Calculated properties

Crystal & Symmetry & Case & Method & Remark & Result & experimental value \\
\hline
TiSi2O6 & C222 & -1.5% biaxial strain in the (001) plane & PBE & doubtful & average electron effective mass 3.28 m_e & - \\
rock salt barium monoxide & - & - & PBE & - & length of lattice vector a 5.572 angstrom; mass density 5.886 g/cc; average nearest-neighbour interatomic distance 2.786 angstrom; minimum pair distance r_min around Ba sites 2.786 angstrom & a = 5.52 Å, density = 5.992 g/cm³ \\
monoclinic SnPdCoAg & Pm & - & PBEsol & - & mass density 10.55 g/cc; average nearest-neighbour interatomic distance 2.683 angstrom; length of lattice vector a 4.841 angstrom; lattice constant b 4.508 angstrom; lattice parameter c 5.652 angstrom; cell angle beta (conventional cell) 90.69 ° & - \\
tetragonal Ag2NaPS4 & I-42m & - & PET-OMat-S (machine-learned potential) & - & average volume per atom 22.9 Å3/atom & - \\
trigonal MgCd5S5Se & P3m1 & at 0.5 GPa & PBE & - & average volume per atom 25.9 Å3/atom & - \\
Sn3Si2GeO12 & P2 & at 5 GPa & r2SCAN & - & lowest zone-center optical phonon frequency (negative if imaginary) 55.04 cm^-1 & - \\
tetragonal TaNaSO2 & P4/mmm & -2% biaxial strain in the (110) plane & WC & - & computed direct gap E_g,dir 1.313 eV & - \\
La2NiZnSb4 & P-4m2 & at 4 GPa & PBEsol & - & (V − V_0)/V_0 -4.758 % & - \\
hexagonal Co6WTa & P-6m2 & - & PET-OMat-S (machine-learned potential) & - & Hill-averaged shear modulus G_H 123.8 GPa; Hill Young's modulus E_H 317.6 GPa; elastic stiffness coefficient c11 423.2 GPa; elastic stiffness coefficient c12 174.1 GPa; elastic stiffness coefficient c13 136.3 GPa; elastic stiffness coefficient c33 447.4 GPa & - \\
EuCu5Sn & P63/mmc & - & PBE+U & - & max. atomic spin moment m_s 6.720 Bohr magnetons & - \\
cubic aluminium phosphide & - & - & r2SCAN+D3(BJ) & - & average volume per atom 20.2 Å3/atom & - \\
triclinic IrMnB2P2 & P1 & at 6 GPa & PBEsol & doubtful: the cells may differ in a second way, such as a distortion that only some of them made, so their differences needn't come from the stated change & density of states within about 0.2 eV of the Fermi energy 0.163 states/eV per atom & - \\
CdTeMoO6 & - & ultrathin sheet, +3% uniaxial strain in its plane, at right angles to a shortest lattice vector & r2SCAN+rVV10 & - & strain energy 1.587 meV atom⁻¹; in-plane uniaxial stress (+ tensile, − compressive) 1.595 N/m & - \\
NiSc & Pm-3m & +3% biaxial strain in the (001) plane, other dimensions held & WC & - & average band velocity magnitude at E_F 5.815 10⁵ m/s & - \\
trigonal Al3AsSb2 & P3m1 & +1.5% shear strain between [0001] and [1-100] & r2SCAN+rVV10 & - & strain energy 0.596 meV atom⁻¹; shear stress 0.470 GPa & - \\
wurtzite lithium iodide & - & - & HSE06@PBE & - & computed bandgap 5.25 eV & LiI (P63mc): optical gap = 6.12 eV (film, exciton spectrum) \\